DFT results

| Crystal | Space group | System | Functional | Remark | Result | expt. |
|---|---|---|---|---|---|---|
| ZnTlAlSe3Te | P1, No. 1 | - | PET-OMAD-S (machine-learned potential) | - | shear modulus (VRH average) 18.49 GPa; Hill Young's modulus EH 46.86 GPa; ν (Hill average) 0.267; longitudinal sound speed in the polycrystalline material 3.157 km s⁻¹; vt (polycrystal) 1.780 km s⁻¹; Debye temperature ΘD from the average sound velocity 196.8 K | - |
| MgSiO3 | C2/m | +0.8% biaxial strain in the (001) plane | PET-OMAD-S+D3(BJ) (machine-learned potential) | - | volume 10.0 Å3/atom | unstrained MgSiO3 (Pbca): volume = 10.42 Å³/atom (diffraction) |
| L10 NiPt | - | - | r2SCAN+SOC | - | near-Fermi-level density of states (DOS, window half-width ≈ 0.2 eV) 1.028 states/eV per atom; largest atomic spin magnetic moment 0.887 μB; magnitude of the largest atomic orbital magnetic moment 0.069 μB | Ni0.5Pt0.5 (alloy, Fm-3m): ordered moment = 0.28 μB (for Ni, magnetic diffuse neutron scattering) |
| Ti2Nb5 | R-3m, No. 166 | - | MACE-MPA-0 (machine-learned potential) | - | shear modulus (VRH average) 17.67 GPa; Hill Young's modulus EH 50.87 GPa; elastic stiffness constant C11 159.2 GPa; elastic stiffness constant C12 129.6 GPa; elastic stiffness constant C13 131.0 GPa; elastic stiffness constant C33 158.4 GPa | - |
| HfZrC2 | P4/mmm | - | DFT-PBEsol | - | longitudinal sound speed in the polycrystalline material 7.059 km s⁻¹; vt (polycrystal) 4.304 km s⁻¹; Debye temperature ΘD from the average sound velocity 610.4 K | - |
| Ba2CaAl2As4 | C2/m | - | DFT-PBEsol | - | shear modulus (VRH average) 27.41 GPa; Hill Young's modulus EH 68.47 GPa; ν (Hill average) 0.249; longitudinal sound speed in the polycrystalline material 4.169 km s⁻¹; vt (polycrystal) 2.410 km s⁻¹ | - |
| Li2TlAs | Fm-3m, No. 225 | - | DFT (LDA) | without LO-TO splitting | top zone-centre optical mode 275 cm^-1 | - |
| Ti3Pt | Pm-3n, No. 223 | - | DFT (LDA) | - | near-Fermi-level density of states (DOS, window half-width ≈ 0.2 eV) 1.192 states/eV per atom | - |
| SrB2PtO6 | R-3, No. 148 | biaxial ε∥ = +2%, (11-20) plane | r2SCAN0 | - | calculated lowest direct bandgap 5.169 eV | - |
| Mg2C | Fm-3m | - | PET-OMat-S (machine-learned potential) | without LO-TO splitting | top zone-centre optical mode 363 cm^-1 | - |
| In2Ga4NP4As | P1, No. 1 | biaxial ε∥ = -1%, (100) plane | DFT-r2SCAN | - | volume 20.3 Å3/atom | - |
| GaAlB2N4 | Amm2, No. 38 | biaxial ε∥ = +0.8%, (001) plane | PET-OMAD-S (machine-learned potential) | - | E_strained − E_unstrained 1.493 meV atom⁻¹; ⟨σ∥⟩ (tension positive) 3.604 GPa | - |